Calculations on Ag2CdGeS4 (I-42m) (+2% uniaxial strain along [100], other dimensions held) with DFT-PBEsol (remark: without LO-TO splitting) yield a maximum zone-center phonon frequency (no LO-TO splitting) of 353 cm⁻¹.

Calculations on Ba3Sr4O7 (Immm) with DFT-r2SCAN yield a V/N of 19.0 Å³ per atom.

Calculations on Mg₃O₄Zn (Cmmm, #65) (biaxial ε_∥ = -1%, (001) plane) with DFT (LDA) yield a total energy per atom referenced to zero strain of 2.287 meV/atom and a mean in-plane stress (negative in compression) of -3.992 GPa.

With DFT-HSE06, we obtain for In₂SbSe (P4/mmm, #123) an E_form of -0.29 eV/atom.

With DFT-HSE06, we obtain for BrF₂Rb (P6₃/mmc, #194) (under biaxial strain of +2% in the (0001) plane, other dimensions fixed) a theoretical band-gap energy of 4.65 eV.

Calculations on AgBr₃INa₃ (Pm3̄m, #221) with DFT-PBEsol yield a Poisson's ratio ν_H in the Hill approximation of 0.307, a longitudinal wave velocity of the polycrystalline aggregate of 3.128 km s⁻¹, a speed of sound (shear waves, polycrystal) of 1.651 km s⁻¹ and a Debye temperature from elastic wave velocities of 184.4 K.

Calculations on AsP₁₁Sr₄ (P1, #1) (at the lattice parameters of Ba₄AsP₁₁) with DFT-PBEsol (remark: without LO-TO splitting) yield a maximum zone-center phonon frequency (no LO-TO splitting) of 450 cm⁻¹.

With bond-order (force field), we obtain for TeZn (P6₄22, #181) (biaxial ε_∥ = +2.4%, (112̄0) plane) (remark: doubtful: it relaxed to a cell whose proportions differ from the given one's by over 8%) a V/N of 25.1 Å³ per atom. In the lab, unstrained TeZn (F-43m) shows a volume of 28.22 Å³/atom (diffraction).